DFT results

1. calcium iridate (CaIrO3) (Cmcm): vdW-DF-cx calculated band gap 0.00 eV; vs measured: band gap 0.34 eV (post-perovskite, resistivity)
2. cadmoselite (cadmium selenide), r2SCAN+rVV10 optimized structure: r²SCAN0 calculated band gap 2.48 eV; vs measured: band gap 1.7 eV (bulk)
3. orthorhombic strontium plumbate (Pnma): HSEsol calculated band gap 1.52 eV; vs measured: band gap 1.76 eV (optical)
4. cesium iodate (CsIO3) (R3m), r²SCAN-relaxed geometry: G₀W₀@HSE06 calculated band gap 5.85 eV; vs measured: band gap 4.2 eV (powder)
5. Pb5S2I6 (C2/m), r2SCAN+rVV10 optimized structure: G₀W₀@HSE06 calculated band gap 2.90 eV; vs measured: optical gap 2.0 eV (single crystal, 298 K, approximate value, reflectance)
6. calcite-type iron borate (R-3c), structure optimized with r2SCAN+U: LC-ωPBE calculated band gap 9.10 eV
7. monoclinic thallium gallium diselenide, r2SCAN+rVV10 optimized structure: G₀W₀@PBE calculated band gap 2.07 eV; vs measured: band gap 1.95 eV (monoclinic, indirect)
8. CaV2O6 (C2/m): HSE06 (remark: it relaxed far from the starting structure) calculated band gap 4.59 eV
9. orthorhombic dicalcium germanide, r²SCAN-relaxed geometry: PBEsol with ACBN0's U's (remark: with no U on a p shell) calculated band gap 0.29 eV
10. magnesium thiogallate (MgGa2S4) (C2/c): r²SCAN0 calculated band gap 4.32 eV
11. ruthenium dioxide (RuO2) (P4_2/mnm): PBE+D3 calculated band gap 0.00 eV; vs measured: band gap 0 eV (rutile, metallic, no gap)
12. Fe-Mn-Ga compound Fe2MnGa (Fm-3m): BEEF-vdW calculated band gap 0.00 eV
13. NaInO2 (R-3m), on the r2SCAN structure: QSGW calculated band gap 5.62 eV; vs measured: band gap 3.9 eV (rhombohedral delafossite, powder, diffuse reflectance spectroscopy)
14. Dy2O3 (Ia-3): r²SCAN0 (remark: 4f levels left out) calculated band gap 6.56 eV; vs measured: band gap 4.9 eV (optical edge)
15. silver niobate (AgNbO3) (Pbcm), r²SCAN-relaxed geometry: r²SCANh calculated band gap 2.90 eV; vs measured: band gap 2.8 eV (polycrystal, UV-vis absorption)
16. CuAlTe2 (I-42d): PBE0 calculated band gap 2.86 eV; vs measured: band gap 2.06 eV
17. C12A7 (Ca12Al14O33) (I-4): B3LYP calculated band gap 3.53 eV; vs measured: Ca12Al14O33 (I-43d): band gap 6.5 eV (undoped insulator, to cage conduction band)
18. vacancy-ordered double perovskite Rb2SnBr6 (Fm-3m): r²SCANh calculated band gap 2.38 eV
19. beta-magnesium silicide, r²SCAN-relaxed geometry: DD-RSH-CAM calculated band gap 0.54 eV; vs measured: band gap 0.77 eV (cubic)
20. Nb3Se5Cl7 (P2_1/m), r2SCAN+rVV10 optimized structure: HSE06 calculated band gap 1.99 eV; vs measured: band gap 1.49 eV (monoclinic, 300 K)
21. Pr2Te4O11 (C2/c): optB86b-vdW (remark: 4f levels left out) calculated band gap 3.21 eV
22. Li2In2SiS6 (Cc): r²SCAN0 calculated band gap 4.30 eV; vs measured: band gap 3.61 eV (powder)
23. SrCd2Sb2 (strontium cadmium antimonide) (P-3m1): HSE06+D3 calculated band gap 0.75 eV
24. NaCl-type silver fluoride: r²SCANh calculated band gap 0.93 eV; vs measured: band gap 2.8 eV (rocksalt, indirect)
25. tetragonal silver gallium sulfide: r2SCAN calculated band gap 1.54 eV; vs measured: band gap 2.64 eV (chalcopyrite, 298 K, direct)
26. marcasite-type osmium diantimonide, r²SCAN-relaxed geometry: HISS calculated band gap 1.09 eV; vs measured: optical gap 0.21 eV (at 298 K, by diffuse reflectance)
27. tetragonal AuCsI3 perovskite (I4/mmm), r2SCAN+rVV10 optimized structure: r²SCANh calculated band gap 0.83 eV; vs measured: band gap 1.31 eV (mixed-valence double perovskite, direct)
28. Cs2NaBiCl6 (Fm-3m), on the r2SCAN+rVV10 structure: G₀W₀@r²SCAN calculated band gap 6.20 eV; vs measured: optical gap 3.1 eV (powder, diffuse reflectance)
29. Na2ZnSn2S6 (Fdd2), on the r2SCAN+rVV10 structure: r²SCAN+rVV10's gap plus its shift to 300 K, by r²SCAN's harmonic phonons, and in part a learned potential's expansion of a structure that it relaxed and DFT didn't calculated band gap 1.72 eV; vs measured: band gap 2.71 eV (orthorhombic)
30. CuNb3O8 (copper niobium oxide) (P2_1/c): vdW-DF-cx calculated band gap 0.79 eV; vs measured: band gap 1.3 eV (300 K)
31. CsGdCdSe3 (cesium gadolinium cadmium selenide) (Cmcm): HSE06+D3 calculated band gap 3.08 eV; vs measured: band gap 2.6 eV (single crystal, (010) face)
32. Ba2YGaTe5 (barium yttrium gallium telluride) (Cmc2_1), r2SCAN+rVV10 optimized structure: G₀W₀@r²SCAN calculated band gap 1.48 eV; vs measured: band gap 1.08 eV (powder, diffuse reflectance)